DFT results

[MACE-MPA-0 (machine-learned potential)] tetragonal Rh2NpGe2 in I4/mmm, +1.5% uniaxial strain along [001]: mean atomic volume = 18 Å^3/atom
[PBEsol] orthorhombic ordered Sn0.2Ge0.4Si0.4 in Imm2: mean atomic volume = 24 Å^3/atom
[PBEsol] Cd2Pb2SeTe3 in Amm2: mean atomic volume = 38 Å^3/atom
[PET-OMat-S (machine-learned potential)] monoclinic ordered Ba0.2Ca0.8Te0.6Se0.4 in Cm, +1.2% biaxial strain in the (010) plane: mean atomic volume = 33 Å^3/atom
[HSE06] ZnInPS in R3m: mean atomic volume = 23 Å^3/atom
[LDA] cubic CaH2 in Fm-3m, +0.5% biaxial strain in the (001) plane: mean atomic volume = 13 Å^3/atom; vs experiment: unstrained CaH2 (Pnma): volume = 12.23 Å³/atom (293 K, diffraction)
[PET-OMat-S (machine-learned potential)] orthorhombic AgC2N3 in Pnma (remark: doubtful: it relaxed to a cell whose proportions differ from the given one's by over 8%): mean atomic volume = 20 Å^3/atom; vs experiment: volume = 14.53 Å³/atom (diffraction)
[rVV10] laitakarite (Bi4Se3), +1% biaxial strain in the (10-10) plane: mean atomic volume = 32 Å^3/atom; vs experiment: unstrained Bi4Se3 (R-3m): volume = 30.08 Å³/atom (diffraction)